Within vdW-DF3-opt2, β-LiGaO<sub>2</sub> is found to have a theoretical band gap of 3.23 eV. In the lab, it shows a band gap of 5.6 eV (powder, optical band gap).
Within r2SCAN+U, Ti4O7 (P-1) (remark: in its own antiferromagnetic order) is found to have a magnetic moment of 0.00 μ_B/atom.
ZnAl<sub>2</sub>O<sub>4</sub> spinel (Fd-3m, no. 227) was studied in r2SCANh, where its static ε<sub>r</sub> equals 8.4. Measurements on it find a static permittivity of 8.5 (spinel, ceramic, microwave frequency).
inverse spinel NiFe2O4 (Imma) was studied in r2SCAN+D4, where its volume equals 10.3 Å^3/atom.